Task: estimate the r²SCAN+rVV10 result for GeO (space group Pca2$_1$).
Answer: closest Ge–O contact distance 1.92 Å

Q: What does r²SCAN give for Ti$_6$NiS$_2$ (space group P$\bar{6}$2m)?
A: The modulus of rigidity (G) is 90.0 GPa, the elastic modulus (E) is 226 GPa, the Poisson's ratio σ is 0.26, the theoretical density is 5.23 g/cm3, the inverse volume compressibility is 156 GPa and the universal anisotropy factor A$_U$ is 0.01.

Task: estimate the r²SCAN result for Sc$_5$In (space group Amm2).
Answer: closest Sc–In contact distance 3.16 Å and shortest Sc–Sc bond length 3.17 Å

Q: What does r²SCAN give for Mo6GaGe (space group Pm-3)?
A: The bulk elastic modulus is 248 GPa.

Q: What does r²SCAN give for Mg$_3$ZrIr$_4$ (space group P4/mmm)?
A: The resistivity–mean free path product along the worst axis is 11.4 ×10⁻¹⁶ Ω m².

Task: estimate the r²SCAN result for SrCaAl (space group C2/m).
Answer: cell volume per atom 38 Å³/atom

Task: estimate the r²SCAN result for WMo$_3$ (space group Pm$\bar{3}$n).
Answer: number of 5d electrons per tungsten atom in filled states 4.9, mean energy of the filled tungsten 5d states measured from the Fermi level -2.60 eV, number of 4d electrons per molybdenum atom in filled states 5.2 and mean energy of the filled molybdenum 4d states measured from the Fermi level -2.79 eV

Task: estimate the r²SCAN+U+rVV10 result for Cs$_2$Cu$_3$PaCl$_{12}$ (space group R$\bar{3}$m).
Answer: magnetic moment 0.0 μB/atom

Task: estimate the r²SCAN result for Sc$_2$TiNi$_3$ (space group Immm).
Answer: V$_{zz}$(Sc) 1.33 ×10²¹ V/m², η$_Q$(Sc) 0.61, absolute value of eQV_zz/h at the scandium nucleus 7.06 MHz, highest nuclear quadrupole resonance frequency of scandium 1.45 MHz, V$_{zz}$(Ti) -2.35 ×10²¹ V/m² and η$_Q$(Ti) 0.52

Q: What does r²SCAN give for tetragonal double perovskite Ba$_2$YTaO$_6$?
A: The theoretical band gap is 4.1 eV.
As measured, Ba2YTaO6 (Fm-3m) has a band gap of 4.6 eV (powder, diffuse reflectance).

Task: estimate the r²SCAN+rVV10 result for ScUTe3 (space group Cmcm).
Answer: cell volume per atom 30 Å³/atom

Q: What does r²SCAN give for Y2Sc2Ge2C (space group I4/mmm)?
A: The V$_{zz}$(Y) is -9.23 ×10²¹ V/m², the η$_Q$(Y) is 0.00, the V$_{zz}$(Sc) is -11.9 ×10²¹ V/m², the η$_Q$(Sc) is 0.01, the absolute value of eQV_zz/h at the scandium nucleus is 63.5 MHz and the highest nuclear quadrupole resonance frequency of scandium is 13.6 MHz.

Task: estimate the r²SCAN+U result for Mg$_2$NiO$_4$ (space group Imma).
Answer: ratio of bulk modulus to shear modulus 2.28, longitudinal wave velocity 7.91 km/s, transverse wave speed c$_T$ 4.16 km/s, Debye-averaged speed of sound 4.65 km/s, θ$_D$ 642 K and minimum phonon thermal conductivity 1.9 W/(m·K)

Task: estimate the r²SCAN result for Mn2AsP (space group Pmma).
Answer: number of 3d electrons per manganese atom in filled states 5.6, mean energy of the filled manganese 3d states measured from the Fermi level -3.40 eV, number of 4s electrons per arsenic atom in filled states 1.7, mean energy of the filled arsenic 4s states measured from the Fermi level -11.75 eV, number of 4p electrons per arsenic atom in filled states 3.9 and mean energy of the filled arsenic 4p states measured from the Fermi level -3.92 eV

Task: estimate the r²SCAN+rVV10 result for La3P2Te (space group P-3m1).
Answer: modulus of rigidity (G) 41.6 GPa, elastic modulus (E) 105 GPa, Poisson's ratio σ 0.26, theoretical density 5.68 g/cm3, inverse volume compressibility 71.7 GPa and universal anisotropy factor A$_U$ 1.1

Q: What does r²SCAN+rVV10 give for C16H22N4NiO10S2 (space group P-1)?
A: The theoretical band gap is 2.7 eV.

Task: estimate the r²SCAN+U+rVV10 result for Li$_2$SrMnBr$_6$ (space group R3).
Answer: average electron effective mass 13.00 m0

Task: estimate the r²SCAN result for Fe$_3$PtP$_8$ (space group P2/m).
Answer: magnetic moment 0.0 μB/atom

Q: What does r²SCAN give for Li$_3$Cu$_4$SnO$_8$ (space group C2/m)?
A: The cell volume per atom is 10 Å³/atom.

Q: What does r²SCAN give for Gd3LuV4O16 (space group C222)?
A: The formation energy is -3.2 eV atom⁻¹.

Q: What does r²SCAN give for Hf4AuC2Sb (space group P-6m2)?
A: The 450 nm reflectance is 38 %, the 550 nm reflectance is 52 %, the 633 nm reflectance is 58 % and the 650 nm reflectance is 58 %.

Q: What does r²SCAN+rVV10 give for C$_2$H$_4$N$_8$O$_6$ (space group P$\bar{1}$)?
A: The formation energy is -0.1 eV atom⁻¹.

Q: What does r²SCAN give for MgPt$_3$(SO$_4$)$_6$ (space group R3)?
A: The ratio of bulk modulus to shear modulus is 1.65, the longitudinal wave velocity is 4.53 km/s, the transverse wave speed c$_T$ is 2.62 km/s, the Debye-averaged speed of sound is 2.91 km/s, the θ$_D$ is 369 K and the minimum phonon thermal conductivity is 0.99 W/(m·K).

Task: estimate the r²SCAN result for Sr2Pt2GaSn3 (space group Cm).
Answer: number of 5s electrons per tin atom in filled states 1.5, mean energy of the filled tin 5s states measured from the Fermi level -7.43 eV, number of 5p electrons per tin atom in filled states 2.9 and mean energy of the filled tin 5p states measured from the Fermi level -3.03 eV